{"formula": "half-Heusler YNiSb", "xc": "r²SCAN", "a [Å]": 6.330, "measured": "a = 6.312 Å (diffraction)"}
{"formula": "Ag2In2GeSe6", "sg": "#9", "xc": "PBE+D3", "a [Å]": 12.702, "lattice parameter b [Å]": 7.498, "lattice parameter c [Å]": 12.660, "lattice parameter β [degrees]": 110.05, "measured": "a = 12.692, b = 7.492, c = 12.644 Å (on the paper's own axes)"}
{"formula": "dioptase (CuSiO3·H2O)", "xc": "BLYP", "a [Å]": 14.909, "lattice parameter c [Å]": 7.924, "measured": "a = 14.61, c = 7.8 Å (dioptase (phenacite type), 298 K, X-ray diffraction)"}
{"formula": "rock-salt CsH", "xc": "optB86b-vdW", "a [Å]": 6.287, "measured": "a = 6.38 Å (NaCl type (B1))"}
{"formula": "Na2In2GeS6", "sg": "#9", "xc": "optB88-vdW", "a [Å]": 12.279, "lattice parameter b [Å]": 7.790, "lattice parameter c [Å]": 12.415, "lattice parameter β [degrees]": 109.21, "measured": "a = 12.165, b = 7.821, c = 12.236 Å (single crystal, 293 K, single-crystal X-ray diffraction, on the paper's own axes)"}
{"formula": "AgPd(IO3)3", "sg": "#2", "xc": "r²SCAN+rVV10", "a [Å]": 7.157, "lattice parameter b [Å]": 7.958, "lattice parameter c [Å]": 8.523, "lattice angle α [degrees]": 63.34, "lattice parameter β [degrees]": 76.09, "unit cell angle ∠(a, b) [degrees]": 82.31}
{"formula": "CaTaO2N", "sg": "#26", "xc": "vdW-DF2", "a [Å]": 7.952, "lattice parameter b [Å]": 5.661, "lattice parameter c [Å]": 5.806}
{"formula": "DyVO4", "sg": "#141", "xc": "optB86b-vdW", "a [Å]": 7.136, "lattice parameter c [Å]": 6.280, "measured": "a = 7.12, c = 6.29 Å (powder XRD)"}
{"formula": "marcasite-type RuSb2", "sg": "Pnnm", "xc": "r²SCAN+D4", "a [Å]": 5.963, "lattice parameter b [Å]": 6.694, "lattice parameter c [Å]": 3.199, "measured": "a = 5.951, b = 6.674, c = 3.179 Å (diffraction, on the paper's own axes)"}
{"formula": "monazite-type SrSeO4", "xc": "BLYP", "a [Å]": 7.067, "lattice parameter b [Å]": 7.551, "lattice parameter c [Å]": 8.851, "lattice parameter β [degrees]": 126.58, "measured": "b = 7.34 Å (single crystal, single-crystal X-ray diffraction, on the paper's own axes)"}
{"formula": "perovskite SmCrO3", "xc": "r²SCAN0", "a [Å]": 5.496, "lattice parameter b [Å]": 7.611, "lattice parameter c [Å]": 5.330, "measured": "a = 5.482, b = 7.632, c = 5.363 Å (orthorhombic perovskite, Pnma setting, powder XRD, on the paper's own axes)"}
{"formula": "alpha-NiS", "sg": "P63/mmc", "xc": "r²SCAN+rVV10", "a [Å]": 3.453, "lattice parameter c [Å]": 5.370, "measured": "a = 3.439, c = 5.348 Å (NiAs type)"}
{"formula": "rhombohedral CsGeCl3", "xc": "HSE06+D3", "a [Å]": 7.573, "lattice parameter c [Å]": 9.308}
{"formula": "La4Cu6MnS10", "sg": "#2", "xc": "PBEsol", "a [Å]": 6.480, "lattice parameter b [Å]": 7.221, "lattice angle α [degrees]": 83.30, "lattice parameter β [degrees]": 74.20, "unit cell angle ∠(a, b) [degrees]": 89.80}
{"formula": "NbN", "sg": "#225", "xc": "optB86b-vdW", "a [Å]": 4.405, "measured": "a = 4.388 Å (fcc)"}
{"formula": "A15 Nb3Au", "xc": "PBE", "a [Å]": 5.236, "measured": "a = 5.203 Å (W3O type (cP8), polycrystal, X-ray diffraction)"}